DFT results

compound	space group	case	method	calculated energy gap [eV]	measured
GeS	F-43m	-	r2SCAN+rVV10	0.00	GeS (Pnma): band gap 1.59 eV (single crystal, room-temperature absorption)
ordered Mg0.5Zn0.5O	P3m1	-0.8% uniaxial deformation along [0001]	HSE06@PBE	3.48	Mg0.5Zn0.5O (alloy): band gap 4.5 eV (film)
Ge2VSbSe5	P3m1	-	r2SCAN+rVV10	0.00	-
ScB4N5	R3m	-	PBEsol	1.27	-
FeCr2Se4	C2/m	-1.5% biaxial strain in the (010) plane	LDA	0.00	-
HfTiZr2O8	I-42m	(100) in-plane biaxial strain of +3%	PBEsol	3.38	-
h-BN	P63/mmc	+1.5% uniaxial strain along [1-100]	PBE0@PBE	5.50	unstrained BN (hexagonal, P63/mmc): band gap 6.4 eV (approximate)
MgCdZn2O4	Pm	-	LDA	0.62	-
VOF3	P-42_1m	-	SCAN	3.59	-
YIn5N6	P2/m	-	HSE06	1.00	-
Al2GaP3	Cc	(001) in-plane biaxial strain of -1.5%	GW (G₀W₀@PBE)	2.11	-
BaSrTi2O6	Amm2	-	PBE	1.87	Ba0.5Sr0.5TiO3 (alloy, Pm-3m): optical gap 3.2 eV (film, spin-coated at 8000 rpm on Si, annealed at 850 C, Tauc plot from reflectance)
K2Sn2AsSb	P3m1	-2% uniaxial deformation along [1-100]	HSE06	0.55	-
ordered CdS0.5Te0.5	P3m1	-	r2SCAN0	1.87	-
Fe3Pd	P-6m2	-	PW91	0.00	-
ordered Ga0.5Al1.5O3	Pm	-	HSE06@PBE	5.10	Ga0.5Al1.5O3 (alloy, R-3c): band gap 7.88 eV (film, XPS energy-loss onset)